DFT results

| crystal | symmetry | system | measured | theory | remark | computed bandgap [eV] |
|---|---|---|---|---|---|---|
| gallium mononitride (GaN) | R3̄m, no. 166 | - | GaN (2H, P63mc): band gap 3.39 eV (direct) | DFT-PBEsol | - | 0.77 |
| aluminium nitride (AlN) | - | (101̄0) surface plane, 10.9 Å thick | bulk AlN (wurtzite, P63mc): band gap 6.2 eV (300 K, direct) | HSE06@PBE | - | 3.86 |
| enargite Cu₃AsS₄ | - | - | band gap 1.36 eV | DFT-r2SCAN | - | 0.00 |
| BiSc3Se2Te4 | Pm | - | - | TASK | - | 1.68 |
| delta-AuSn | P6₃/mmc, no. 194 | (101̄0) surface plane, 15.0 Å thick | bulk AuSn (B8_1, P63/mmc): band gap 0 eV (a metal, no gap) | DFT-r2SCAN | - | 0.00 |
| gallium monotelluride (GaTe) | R3m, no. 160 | - | GaTe (C2/m): band gap 1.66 eV (298 K) | PBE+D3(BJ) | doubtful: the gap is so narrow that the bands may be crossed or inverted | 0.09 |
| CaCdS2O8 | Amm2 | (010) surface, 10.4 Å film | - | revPBE+D3 | - | 3.78 |
| ZrSiO4 | I-4m2 | (100) surface, 3.7 Å film | bulk ZrSiO4 (body-centred tetragonal, I41/amd): band gap 6.5 eV (approximate experimental value) | DFT-PBEsol | - | 3.79 |
| iron monoselenide (FeSe) | P4/nmm, no. 129 | two-dimensional structure, 2 monolayers | - | revPBE | doubtful | 0.00 |
| RbYS₂ | R3̄m, no. 166 | (112̄0) surface plane, 4.1 Å thick | RbYS2 (R-3m): band gap 4.04 eV (doped, band edge in photoluminescence excitation) | HSE06@PBE | - | 4.02 |
| hexagonal antiperovskite Ba₃NSb | - | (112̄0) surface plane, 15.2 Å thick | - | DFT-PBE | doubtful | 0.33 |
| GaAl₂As₃ | Imm2, no. 44 | - | - | HSE06@PBE | - | 2.06 |
| ordered Si₀.₂₅Ge₀.₇₅ | P4̄m2, no. 115 | - | - | PBE0 | - | 1.42 |
| bismuth(III) bromide (BiBr₃) | P3̄1m, no. 162 | two-dimensional structure, 1L | - | rSCAN | - | 3.33 |
| zirconium silicon telluride (ZrSiTe) | P4/nmm, no. 129 | (100) surface plane, 20.4 Å thick | - | DFT-HSE06 | doubtful: the step to a band edge, which was taken from another method's bands, may not hold here | 0.00 |
| chalcopyrite NaPN₂ | I4̄2d, no. 122 | (110) surface plane, 8.8 Å thick | - | DFT-r2SCAN | - | 3.37 |
| Au | I4/mmm | (001) surface, 7.2 Å film | bulk Au (Fm-3m): band gap 0 eV (a metal, no gap) | DFT (LDA) | - | 0.00 |
| ordered Mg₀.₅Zn₀.₅O | Pmmn, no. 59 | - | Mg0.5Zn0.5O (alloy): band gap 4.5 eV (film) | DFT-PBEsol | - | 2.32 |
| Ag₂LiCl₂Br | P3m1, no. 156 | (112̄0) surface plane, 7.7 Å thick | - | DFT-HSE06 | - | 3.44 |
| CdZn2O3 | P3m1 | (11-20) surface, 8.4 Å film | - | DFT-PBE | - | 0.88 |
| InGa₂AlSb₄ | R3m, no. 160 | (112̄0) surface plane, 8.8 Å thick | - | r2SCAN+rVV10 | - | 0.95 |
| SnGe4C | P3m1 | (11-20) surface, 7.8 Å film | - | DFT-PBE | - | 0.17 |
| Ca₃As₂O₈ | R3̄m, no. 166 | - | - | DFT-r2SCAN | - | 4.88 |
| titanium(IV) oxide-II | - | - | TiO2 (Pbcn): band gap 3.18 eV (powder, nanostructure, valence-loss EELS and UV-VIS diffuse reflectance) | DFT-PBE | - | 2.69 |
| InGaAsN | Pmm2, no. 25 | - | - | DFT-PBE | - | 0.00 |
| GaAlO₃ | R3̄, no. 148 | (101̄1) surface plane, 16.1 Å thick | GaAlO3 (alloy, R-3c): band gap 6.45 eV (film, XPS energy-loss onset) | HSE06@PBE | - | 4.58 |
| SnPbS₂ | - | (110) surface slab, parent-cubic {100} orientation, with a thickness of about 12 Å | - | HSE06@PBE | - | 1.57 |
| BiSbTe₃ | R3m, no. 160 | - | - | PBE0+D3(BJ)-ATM | - | 0.88 |
| alpha-cristobalite silicon(IV) oxide | - | - | SiO2 (phase not stated): band gap 8.8 eV | HSE06@PBE | - | 7.41 |
| AuSn₄ | - | (001) surface slab, about 10 Å thick, with lead in place of the outermost tin | - | DFT-PBE | - | 0.00 |
| TaPtAl₂ | Pmc2₁, no. 26 | - | - | DFT-r2SCAN | - | 0.00 |
| PtO2 | P63mc | sheet, 3 layers | PtO2 (P-3m1): band gap 1.8 eV (nanostructure, quoted from Jin et al.) | DFT (LDA) | - | 1.29 |